When tetragonal Hf4NiAl (I422) is calculated with r²SCAN, the energy of formation is -0.3 eV/atom. We ran r²SCAN on tetragonal K2Ca2BiAs (P4mm) ((001) biaxial strain, ε = +0.75%) and found that its volume is 37 Å³/atom. We ran rSCAN on beta-gallium(II) sulfide (P63/mmc) (shear strain of +2.25% between the [1-100] and [11-20] directions) and found that its calculated smallest direct gap is 2.251 eV. Experiment gives unstrained GaS (P63/mmc) a smallest direct gap of 2.83 eV (single crystal, 298 K, peak position, possibly excitonic, reflection peak). When rhombohedral ZrSHCl (R3m) is calculated with PET-OMat-S+D3(BJ) (machine-learned potential), the elastic constant C44 is 8.68 GPa and the Poisson's ratio (Hill average) is 0.272. When cubic Mn3Ru (Pm-3m) is calculated with GAM (remark: doubtful), the bulk modulus is 267 GPa. When monoclinic BeCd2STe2 (Cm) is calculated with GGA-PBEsol, the hole mass (harmonic mean over directions) is 0.248 m_e, the shear modulus (Hill average) is 21.30 GPa, the Young's modulus (Hill average) is 56.32 GPa, the Poisson's ratio (Hill average) is 0.322 and the longitudinal speed of sound in a polycrystal is 3.859 km/s. When orthorhombic ordered Hg0.75Zn0.25Se0.25S0.25Te0.5 (Amm2) is calculated with r2SCAN+D3(BJ)-ATM, the calculated band gap is 0.0 eV. We ran HSE on MnZnSn (P4/nmm) (on the lattice of MnZnGe) and found that its net moment is 1.3 μB/atom. We ran HSE12s on MgTa2Sn (P4/mmm) (on the lattice of MgZr2Sn) and found that its calculated band gap is 0.0 eV. When orthorhombic La3YAs4 (Cmmm) is calculated with GGA-PBEsol, the volume is 27 Å³/atom. When GeSbSe3 (R-3) (+1% uniaxial strain along [1-100]) is calculated with rVV10, the calculated band gap is 0.0 eV. We ran GGA-PBEsol on SnHfO3 (R3m) and found that its static permittivity is 25. We ran DFT-LDA on monoclinic ordered LiTlS0.5Te1.5 (C2) ((001) biaxial strain, ε = +1%) and found that its calculated band gap is 0.6 eV. We ran GGA-PBEsol on cubic TiNi4Cu (F-43m) and found that its bulk modulus is 207 GPa. When orthorhombic Ba3SnS4 (Pmm2) is calculated with GGA-PBEsol (remark: without LO-TO splitting), the top optical phonon is 247 cm-1. We ran HSE on Mg2AuSn (P4/mmm) and found that its volume is 21 Å³/atom. We ran SevenNet-l3i5 (machine-learned potential) on RhCo2Al4 (R-3m) and found that its volume is 14 Å³/atom. When trigonal Ga4N3As (P3m1) (+1.5% uniaxial deformation along [1-100]) is calculated with r²SCAN, the lowest optical phonon at the zone centre (negative if imaginary) is 58.28 cm⁻¹. We ran PET-OMat-S (machine-learned potential) on Li2LuO6I (R-3) (at 8 GPa) and found that its volume is 11 Å³/atom. We ran HSE on tetragonal ScCu4ZnAl2 (P4/mmm) and found that its lowest optical phonon at the zone centre (negative if imaginary) is 44.85 cm⁻¹. When monoclinic InAl2Te3 (C2/m) is calculated with PET-OMAD-S+D3(BJ) (machine-learned potential), the volume is 30 Å³/atom. When monoclinic CaGaAlSe2S2 (P21) ((010) biaxial strain, ε = +0.8%) is calculated with DFT-LDA, the energy relative to the unstrained cell is 1.151 meV/atom and the mean in-plane stress, positive in tension is 0.963 GPa. We ran HSE on trigonal In3Al3N5As (P3m1) (remark: doubtful: it includes the strain energy of another functional's geometry) and found that its energy of formation is -0.5 eV/atom. When Mn4Pd3Cu (P4/mmm) is calculated with DFT-LDA (remark: not the ground state), the largest spin moment on one atom is 3.879 μB. When GeAs2Te4 (R-3m) is calculated with LMBJ, the calculated band gap is 0.4 eV. We ran GGA-PBEsol on C-type lutetium pyrosilicate and found that its shear modulus (Hill average) is 65.48 GPa, its Young's modulus (Hill average) is 172.0 GPa, its highest zone-centre vibration of the computed cell is 1088 cm⁻¹, its Poisson's ratio (Hill average) is 0.313, its longitudinal speed of sound in a polycrystal is 6.220 km/s and its transverse speed of sound in a polycrystal is 3.243 km/s. When Lu2Si2O7 (C2/m) is measured, the Young's modulus is 198 GPa (beta (type C), ceramic, 300 K, nanoindentation). We ran HSE on CsCa2TaO5 (Immm) and found that its energy of formation is -2.8 eV/atom. We ran r2SCAN+SOC on rhombohedral CuSnS3 (R-3) and found that its density of states within about 0.2 eV of the Fermi level is 0.648 states/eV per atom. When HfPdGe (P63mc) is calculated with PET-MAD-S 1.6 (machine-learned potential), the energy of formation is -0.8 eV/atom. When orthorhombic Li2VI3F (Immm) is calculated with r²SCAN, the net moment is 0.4 μB/atom. We ran PET-OMat-S (machine-learned potential) on tetragonal Si3GeSn2 (I-4m2) ((001) biaxial strain, ε = +2%) and found that its mean lattice thermal conductivity at 300 K is 41.68 W/(m K), its lattice thermal conductivity across the c axis at 300 K is 47.41 W/(m K) and its mean lattice thermal conductivity at 300 K with a single isotope of each element is 51.77 W/(m K). We ran HSE on V2Al (Cmcm) (at 6 GPa) and found that its lowest optical phonon at the zone centre (negative if imaginary) is -83.49 cm⁻¹.